Simulation summary

Crystal  Symmetry  measured  Theory  Magnetization M [Bohr magnetons per atom]
Sr2PtGe2  Immm, #71  -  DFT (r2SCAN)  0.00
Fe3Ni2  P4/mmm, #123  Fe0.6Ni0.4 (alloy, Fm-3m): saturation moment per atom 1.673 μB (5 K, SQUID magnetometry)  r2SCAN+rVV10  1.94
Th2AsN2  P-3m1, #164  -  rev-vdW-DF2  0.00
discandium carbide (Sc2C)  P-3m1, #164  -  DFT (PBEsol)  0.00
Y5S4Br  I4/m, #87  -  DFT (r2SCAN)  0.00
CaGa2S4  Fddd  -  r2SCANh  0.00
gasparite-(La) (lanthanum arsenate)  -  -  hybrid DFT (HSE06)  0.00
NaSrB12  Fm-3m, #225  -  DFT (r2SCAN)  0.00
AgAsS  Pca21, #29  -  r2SCAN+D4  0.00
Ga2GeTe  I-42d, #122  -  r2SCANh  0.00
MgGeTeO6  P-31c, #163  -  DFT (r2SCAN)  0.00
CdZn4Se4S  Imm2, #44  -  DFT (r2SCAN)  0.00